DFT results

A-type Eu2O3 by DFT-PBEsol → D_calc 8.329 g/cm3, avg. NN distance r_NN 2.313 angstrom, a 3.735 angstrom, lattice constant c 5.808 angstrom, average of the 7 shortest interatomic distances from the Eu site 2.404 angstrom [experiment: Eu2O3 (cubic, Ia-3): density 7.3 g/cm³ (theoretical density)]
Cs2LiInCl6 (space group P4/mmm), +1.6% biaxial strain in the (001) plane, other dimensions held by MACE-MPA-0 (machine-learned potential) (remark: doubtful: it relaxed to a cell whose proportions differ from the given one's by over 8%) → strain energy per atom 2.581 meV atom⁻¹, average in-plane stress (σ_xx + σ_yy)/2 (tensile > 0) 0.771 GPa
ordered PdSe0.75S1.25 (space group No. 146) by DFT-PBEsol → volume 17.8 Å³/atom
wurtzite InP (space group P63mc) by hybrid DFT (HSE06) → computed VBM–CBM gap 1.28 eV [experiment: InP (P63mc): band gap 1.42 eV (nanostructure, 300 K, photoluminescence)]
NaCl-type SnS by DFT-PBEsol → D_calc 5.300 g/cm3, avg. NN distance r_NN 2.869 angstrom, a 5.738 angstrom, average of the 6 shortest interatomic distances from the Sn site 2.869 angstrom [experiment: a = 5.8 Å (NaCl type, 298 K); SnS (orthorhombic, Pnma): density 5.08 g/cm³]
MnPtNi6 (space group P4/mmm) by DFT-PBEsol → magnetization M 0.84 Bohr magnetons per atom
Cs2AgGaCl6 (space group P4/mmm) by PET-OMat-S (machine-learned potential) → C44 8.33 GPa
Al3PAs2 (space group No. 44) by DFT-PBEsol → ε(0) 11.2